AlCl₃ (R-3) by rVV10 → D$_{calc}$ 2.477 g cm⁻³, nearest-neighbor distance averaged over all atoms 2.347 angstrom, unit-cell edge length a 5.979 angstrom, c-axis lattice parameter 17.32 angstrom, mean distance d$_{avg}$ of the 6 nearest atoms from the Al site 2.348 angstrom; vs lab value: AlCl3 (C2/m): density = 2.44 g/cm³ (288 to 298 K)
In$_{3}$P$_{2}$As (P3m1, #156) by r²SCAN+D3(BJ) → V/N 26.2 A^3/atom
Sn$_{2}$GeSiO$_{6}$ (R3, #146) by SevenNet-l3i5 (machine-learned potential) → compression modulus 35 GPa
yttrium tantalate (YTaO$_{4}$) (I-4m2, #119) by vdW-DF2 (remark: doubtful) → electron band mass 0.51 m₀
hexagonal Mn$_{3}$Ga, in the unit cell of Mn$_{3}$Sn by GGA-PBE → largest local spin magnetic moment μ$_{spin}$ 2.867 Bohr magnetons; vs lab value: unstrained Mn3Ga (D0_19, P63/mmc): ordered moment = 2.4 μB (for Mn)
BiScSTe$_{2}$, two-dimensional crystal, under an in-plane biaxial strain of +1% by r²SCAN (remark: doubtful) → valence band maximum below the vacuum level 6.31 eV
Ta$_{2}$NbAsO$_{10}$ (Amm2, #38), (001)-plane biaxial strain: +1.5% by PET-OMat-S+D3(BJ) (machine-learned potential) → V/N 16.5 A^3/atom
Sn$_{3}$HfF$_{10}$ (Pmmm, #47) by GGA-PBE → V/N 14.0 A^3/atom
SiC (Amm2) by GW (G0W0@PBE) → theoretical direct band gap 0.955 eV; vs lab value: SiC (cubic, F-43m): smallest direct gap = 6.0 eV (300 K)
germanium selenide (GeSe), two-dimensional crystal by GGA-PBEsol → valence band maximum below the vacuum level 4.31 eV
InGa$_{2}$Al$_{3}$As$_{6}$ (Cm, #8) by SevenNet-l3i5 (machine-learned potential) → formation energy from the elements -0.41 eV/atom
Ru3Pt (Pm-3m), on the lattice of Fe3Pt by MACE-MPA-0 (machine-learned potential) → compression modulus 520 GPa
barium chloride (BaCl$_{2}$) (Pnma, #62), (100)-plane biaxial strain: -2.25% by HSE → theoretical direct band gap 6.090 eV
Ba₂LaRuO₆ (R-3), at 5 GPa by WC → largest local spin magnetic moment μ$_{spin}$ 1.510 Bohr magnetons; vs lab value: Ba2LaRuO6 (P-1) at ambient pressure: ordered moment = 1.96 μB (powder, for Ru, neutron diffraction)
AgCu$_{2}$Al$_{3}$ (P4/mmm, #123) by PET-OMat-S (machine-learned potential) (remark: without LO-TO splitting) → highest phonon wavenumber at q = 0 (without LO–TO splitting) 259 cm^-1
ordered Hf$_{0.5}$Zr$_{0.5}$O$_{2}$ (P-4m2, #115), (100)-plane biaxial strain: -3% by GGA-PBEsol (remark: without LO-TO splitting) → highest phonon wavenumber at q = 0 (without LO–TO splitting) 692 cm^-1
Li$_{2}$MgMn$_{3}$O$_{8}$ (R-3m, #166), +2.4% axial strain in the [0001] direction by GGA-PBEsol → largest local spin magnetic moment μ$_{spin}$ 2.766 Bohr magnetons, energy relative to the unstrained structure 2.650 meV/atom, σ$_{uniaxial}$ (tensile > 0) 3.963 GPa; vs lab value: unstrained Li2MgMn3O8 (cation-ordered cubic spinel, P4332): ordered moment = 3 μB (powder, for Mn, 1.8 K, SQUID magnetisation isotherm up to 7 T)
RbKBrI (P4/mmm, #123) by revPBE+D3 → compression modulus 11 GPa
GeSb2SeTe3 (Imm2) by GGA-PBEsol → V/N 30.1 A^3/atom
HfSnS$_{4}$ (C2/m, #12) by LDA → formation energy from the elements -1.20 eV/atom
Ca2OsH6 (Fm-3m), on the lattice of Sr2OsH6 by HSE06@PBE → theoretical direct band gap 3.787 eV
ordered In$_{2}$S$_{2.5}$Se$_{0.5}$ (C2, #5) by r²SCAN → theoretical direct band gap 0.848 eV
WVS₄ (P-6m2), on the lattice of WMoS4 by PBE+D3(BJ) → theoretical electronic band gap 0.00 eV
ZnSnO$_{2}$ (P2$_{1}$/m, #11) by rev-vdW-DF2 → electron band mass 0.43 m₀